Crystal	Symmetry	Theory	Remark	Result	lab value
tetragonal BiTaO4	I41/amd	r2SCAN+rVV10	-	volume 15.6 Å³ per atom	BiTaO4 (Pnna): volume 13.72 Å³/atom (diffraction)
CaMn4O8	P21/c	r2SCAN+U	-	shear modulus 70 GPa; Young's modulus 177 GPa	-
T2-MgAl2C2	-	r2SCAN+rVV10	-	magnetic moment 0.00 μB per atom	-
cubic Li4Mg3Bi	Im-3m	r2SCAN+rVV10	-	volume 20.1 Å³ per atom	-
cubic Ba3BiO	Pm-3m	Meep, on r2SCAN+rVV10	-	wire-grid extinction ratio at 193 nm 7.5 dB; wire-grid transmittance at 193 nm 20 %	-
trigonal LaHfSbO6	P312	DFT-r2SCAN	-	calculated band gap 4.09 eV	-
monoclinic Ca2Fe2N3 (11-1)	C2/m	DFT-r2SCAN	-	surface energy 1.00 J/m²	-
orthorhombic NdRu2B2 (110)	Fddd	DFT-r2SCAN	-	work function 4.39 eV	-
ZnSnSbAs	Cc	r2SCAN+rVV10	-	lattice thermal conductivity in its best direction at 300 K by the Boltzmann equation in r2SCAN 12.72 W/(m K)	-
tetragonal In4PS3	I4/mmm	linear response in r2SCAN	-	electron-phonon coupling λ 0.97	-
monoclinic Cr3Se4 (20-1)	-	DFT-r2SCAN	-	work function 4.74 eV	-
rhombohedral Ho2S3 (0001)	R-3c	r2SCAN+rVV10	4f levels left out	ionization energy 7.68 eV	-
AlSb(BO3)2	R-3	derived from a symmetry test for piezoelectricity	-	sensing figure of a clamped film 0.0 GV/m	-
L12 Mg3In	Pm-3m	DFT-r2SCAN	-	formation energy -0.11 eV per atom	-
monoclinic CaZn2Se3	Cc	DFT-r2SCAN	-	density 4.29 g/cm³; energy above competing phases 150 meV/atom; cohesive energy 3.29 eV/atom	-
perovskite ZnGeO3	Pnma	DFT-HSE06	-	calculated least direct gap 4.06 eV	-
tetragonal Ru2Si3	P-4c2	DFT-HSE06	-	calculated band gap 0.87 eV	band gap 0.44 eV (tetragonal (high-temperature), high-temperature phase, from resistivity, resistivity vs temperature)
Sc4C3	I-43d	r2SCAN+rVV10	-	volume 13.2 Å³ per atom	-
tetragonal TlInTe2	-	r2SCAN, of the electrons alone, at long wavelengths	-	birefringence 0.189; refractive index 3.349	-
rhombohedral Ba3Y4O9	R3	DFT-r2SCAN	-	formation energy -3.47 eV per atom	-
Mg2RuH6	Fm-3m	DFT-HSE06	-	calculated band gap 4.54 eV	-
trirutile ZnTa2O6 (103)	-	DFT-r2SCAN	-	surface energy 1.24 J/m²	-
triclinic Ca4MgZn(AsO4)4·4H2O	P-1	DFT-r2SCAN	-	density 3.68 g/cm³; energy above competing phases -1 meV/atom; cohesive energy 4.52 eV/atom	-
rhombohedral CaZrAs2	R-3m	linear response in r2SCAN	-	electron-phonon coupling λ in r2SCAN 0.17	-